Computed values

At the SevenNet-l3i5 (machine-learned potential) level, V2TaMoO8 (Cmmm) (-0.75% uniaxial strain along [100]) shows a cell volume per atom of 11.4 Å³ per atom.
At the MACE-MPA-0+D3(BJ) (machine-learned potential) level, Sr2ZrSnO6 (No. 83) (+2% biaxial strain parallel to (001)) shows a cell volume per atom of 14.2 Å³ per atom.
At the LDA level, ScInN2 (P4/mmm) shows a cell volume per atom of 11.7 Å³ per atom.
According to MACE-MPA-0 (machine-learned potential), ordered Zr0.5Ti0.5O2 (No. 65) (+1.5% uniaxial deformation along [001]) has a cell volume per atom of 12.0 Å³ per atom.
At the rVV10 level, Ga2TeSe (R3m) shows a cell volume per atom of 28.5 Å³ per atom.
According to PET-MAD-S 1.6+D3(BJ) (machine-learned potential), CuGaCl2Br2 (Cm) has a cell volume per atom of 22.6 Å³ per atom.
According to PBE, Mo3Ru5 (No. 25) (-1.5% biaxial strain parallel to (001)) has a cell volume per atom of 14.3 Å³ per atom.
At the PET-OMAD-S (machine-learned potential) level, ordered Al0.5Ga1.5O3 (No. 146) (+0.8% biaxial strain parallel to (10-10)) shows a cell volume per atom of 9.5 Å³ per atom.
As measured, MnPd (P4/mmm) has a volume of 14.84 Å³/atom (diffraction). At the PBE level, L10 MnPd (No. 123) shows a cell volume per atom of 14.8 Å³ per atom.
According to PBEsol, ordered Zn0.5Hg0.5S0.5Se0.5 (No. 160) has a cell volume per atom of 23.9 Å³ per atom.
At the PBEsol level, Na2MnCoAs2 (No. 115) (-0.8% biaxial strain parallel to (110)) (remark: doubtful) shows a cell volume per atom of 17.4 Å³ per atom.
At the PET-MAD-S 1.6 (machine-learned potential) level, Zr2N2O (No. 11) (-3% biaxial strain parallel to (001)) shows a cell volume per atom of 12.3 Å³ per atom.
According to PBEsol, TaMoCo6 (No. 123) (at 10 GPa) has a cell volume per atom of 11.0 Å³ per atom.
At the MACE-MPA-0 (machine-learned potential) level, Li3ScAs2Mo2O14 (No. 2) shows a cell volume per atom of 12.5 Å³ per atom.
According to PBEsol, Ga3P2As (No. 44) has a cell volume per atom of 20.9 Å³ per atom.
At the PBE level, CrFeCN (No. 156) shows a cell volume per atom of 9.7 Å³ per atom.
At the LDA level, Cs2AgYF6 (No. 123) (P4/mmm ordered phase, 33% dissimilar pairs) shows a cell volume per atom of 18.7 Å³ per atom.
In the lab, InS (Pnnm) shows a volume of 23.29 Å³/atom (diffraction). According to LDA, indium monosulfide (No. 194) has a cell volume per atom of 25.2 Å³ per atom.
At the PBEsol level, Ba2HfZrO6 (P4/mmm) shows a cell volume per atom of 14.5 Å³ per atom.
At the PBE level, cubic Laves phase ZrMn2 (collinear AFM, moments changing sign from one (001) plane to the next) shows a cell volume per atom of 14.6 Å³ per atom.
According to SevenNet-0 (machine-learned potential), ZrWN (No. 156) has a cell volume per atom of 14.1 Å³ per atom.
According to PBE, ordered Sn0.5Ge0.25Si0.25 (No. 160) has a cell volume per atom of 29.3 Å³ per atom.
At the PET-MAD-S 1.6 (machine-learned potential) level, ordered In0.4Ga0.2Al0.4Sb (No. 160) (+1% uniaxial deformation along [1-100]) shows a cell volume per atom of 31.7 Å³ per atom.
At the PET-OMAD-S (machine-learned potential) level, ScNi2Si2 (I4/mmm) shows a cell volume per atom of 13.6 Å³ per atom.